Simulation summary

Calculations on trigonal In4Sb2S9 (P-3c1, no. 165) with r2SCAN meta-GGA yield a formation energy per atom of -0.54 eV/atom.
Calculations on monoclinic NH6Mg3AlSi3O12 (P2_1, no. 4) with HSE06 hybrid DFT yield a formation energy per atom of -2.27 eV/atom.
With r2SCAN meta-GGA, we obtain for orthorhombic LuNi intermetallic (Pnma, no. 62) a formation energy per atom of -0.44 eV/atom. As measured, LuNi (Pnma) has a formation enthalpy of -95 kJ/mol (give or take 0.023, by high-temperature direct synthesis calorimetry).
Calculations on SmPdSn (P-62m) with r2SCAN meta-GGA yield a formation energy per atom of -0.99 eV/atom.
Calculations on monoclinic ZnSb2F8 (C2/m, no. 12) with r2SCAN+rVV10 yield a formation energy per atom of -2.52 eV/atom.
With HSE06 hybrid DFT, we obtain for triclinic Mn2TiO5 (manganese titanium oxide) (P-1, no. 2) a formation energy per atom of -2.37 eV/atom.
Calculations on tetragonal Hf2Sc20Ba4Cs2Ge6N17 (I4/mmm, no. 139) with r2SCAN meta-GGA yield a formation energy per atom of -1.60 eV/atom.
With r2SCAN meta-GGA, we obtain for hexagonal CaNi2Rh3 intermetallic (P6/mmm, no. 191) a formation energy per atom of -0.13 eV/atom.
With r2SCAN+rVV10, we obtain for monoclinic IrIn31Sb32 (iridium indium antimonide) (C2, no. 5) a formation energy per atom of -0.17 eV/atom.
With r2SCAN meta-GGA, we obtain for rhombohedral HfSnN2 (hafnium tin nitride) (R-3m, no. 166) a formation energy per atom of -0.69 eV/atom.
Calculations on CsNdTe2 (Fd-3m) with vdW-DF-cx yield a formation energy per atom of -1.37 eV/atom.
Calculations on rhombohedral Cs2CaHgF6 (cesium calcium mercury fluoride) (R3, no. 146) with r2SCAN meta-GGA yield a formation energy per atom of -2.90 eV/atom.
Calculations on orthorhombic TaCo4Ga3 intermetallic (Pmmn, no. 59) with r2SCAN meta-GGA yield a formation energy per atom of -0.25 eV/atom.
With vdW-DF-cx, we obtain for monoclinic SbSeO3F3 (C2/m, no. 12) a formation energy per atom of -1.53 eV/atom.
Calculations on orthorhombic zinc oxide (Immm, no. 71) with r2SCAN meta-GGA yield a formation energy per atom of -1.55 eV/atom. Experimentally, ZnO (zincite, P63mc) has a formation enthalpy of -348.28 kJ/mol (298 K).
With r2SCAN+rVV10, we obtain for tetragonal silicon ditelluride (I4_1/a, no. 88) a formation energy per atom of -0.02 eV/atom.
Calculations on hexagonal Ti2AuC (titanium gold carbide) (P6_3/mmc, no. 194) with DFT (PBEsol) yield a formation energy per atom of -0.70 eV/atom.
Calculations on orthorhombic ScHf3N (scandium hafnium nitride) (Pmn2_1, no. 31) with r2SCAN meta-GGA yield a formation energy per atom of -0.81 eV/atom.
Calculations on cubic Mg3NiO4 (magnesium nickel oxide) (Pm-3m, no. 221) with r2SCAN+U yield a formation energy per atom of -2.61 eV/atom.
Calculations on Cs3Ga2BTe2S4 (P-1) with r2SCAN+rVV10 yield a formation energy per atom of -1.00 eV/atom.
With r2SCAN meta-GGA, we obtain for barium tetragermanate-type BaSi4O9 (P321, no. 150) a formation energy per atom of -3.08 eV/atom.
With r2SCAN+rVV10, we obtain for Pd3Cu2Au4Sn (Cmmm) a formation energy per atom of -0.21 eV/atom.
With r2SCAN meta-GGA, we obtain for OsAsP (P212121) a formation energy per atom of -0.43 eV/atom.
With r2SCAN+rVV10, we obtain for rhombohedral Tl2NbSe2 (thallium niobium selenide) (R3m, no. 160) a formation energy per atom of -0.65 eV/atom.
Calculations on hexagonal Ti4CuC3 (titanium copper carbide) (P6_3/mmc, no. 194) with r2SCAN meta-GGA yield a formation energy per atom of -0.75 eV/atom.
With r2SCAN meta-GGA, we obtain for orthorhombic CaPoO3 (Pnma, no. 62) a formation energy per atom of -2.02 eV/atom.
Calculations on monoclinic sodium hydroxide (P2_1/c, no. 14) with r2SCAN+rVV10 yield a formation energy per atom of -1.47 eV/atom. In experiments on NaOH (α, Cmcm), the formation enthalpy is -1.474 eV/atom (298 K).
Calculations on monoclinic Ca2Ir3Ge5 (calcium iridium germanide) (C2/c, no. 15) with r2SCAN meta-GGA yield a formation energy per atom of -0.65 eV/atom.
Calculations on LaTa3W3MoS14 (P-6) (no spin) with r2SCAN+rVV10 yield a formation energy per atom of -1.22 eV/atom.
With rev-vdW-DF2, we obtain for monoclinic PtSe4 (platinum selenide) (P2_1/c, no. 14) a formation energy per atom of -0.17 eV/atom.
With DFT (PBEsol), we obtain for trigonal V2SnCS2 (P-3m1, no. 164) a formation energy per atom of -0.68 eV/atom.
Calculations on cubic Ga2Th2O7 (gallium thorium oxide) (Fd-3m, no. 227) with r2SCAN meta-GGA yield a formation energy per atom of -2.97 eV/atom.